First-principles data

crystal; symmetry; case; method; result; observed
ZrO2; Pnma; -; DD-r2SCANH with spin-orbit coupling; calculated E_gap 6.63 eV; ZrO2 (P21/c): band gap 5.5 eV
BiPbO2Cl; Cmcm; -; r2SCAN+rVV10; "density 8.34 g cm⁻³; E_hull (compound itself excluded from the hull) -73 meV per atom; E_coh 4.03 eV per atom"; density 8.24 g/cm³ (perite, X-ray cell)
Cr2CN; P-6m2; -; PBEsol; line resistivity at 8 nm linewidth and 300 K (square cross-section) 9.6 μΩ cm; -
K2GaSb2; Pnma; temperature: 300; r2SCAN+rVV10; "LTC in the direction of easiest heat flow at 300 K from the phonon Boltzmann equation at the r2SCAN level 0.47 W m-1 K-1; direction-averaged phonon thermal conductivity of the isotopically pure crystal at 300 K from the Boltzmann transport equation with r2SCAN 0.46 W m-1 K-1; four-phonon (4ph) share of scattering among the phonons responsible for heat transport at 300 K from the Peierls–Boltzmann equation in r2SCAN 8 %; mean free path above which phonons carry half of the heat at 300 K (Boltzmann transport, r²SCAN) 18.5 nm"; -
Ni2KTe3; R-3m; -; HSE06; calculated min. direct gap 0.42 eV; -
Ti2ZrS6; C2/m; -; r2SCAN+rVV10; formation energy -1.59 eV per atom; -
Rh2ScH3; Imm2; -; r²SCAN; magnetization M 0.00 μB per atom; -
SbCl3; P63/mmc; -; HSE06; calculated min. direct gap 3.93 eV; -
PtYAs; P6_3/mmc; -; r2SCAN+rVV10; "density 9.96 g cm⁻³; E_hull (compound itself excluded from the hull) -21 meV per atom; E_coh 5.89 eV per atom; total density of states (TDOS) at E_F 0.224 per eV per atom"; -
AuSrSiH; P3m1; -; phonons alone in PBEsol, at 300 K; electron mean free path at 300 K 7.6 nm; -
Mn2GaAl; I4/mmm; -; r²SCAN; "transport spin polarization (negative if minority spins dominate) 0.0 %; minimum plasma frequency over all directions 2.96 eV; free-carrier plasma frequency along the direction where it is highest 5.01 eV; ρλ 17.3 10⁻¹⁶ Ω m²; ρλ along the best axis 10.0 10⁻¹⁶ Ω m²; ρλ figure of merit along the least favorable axis 27.2 10⁻¹⁶ Ω m²"; -
Cd2LaSbO6; R3; -; r²SCAN; "density 6.84 g cm⁻³; E_coh 4.59 eV per atom"; -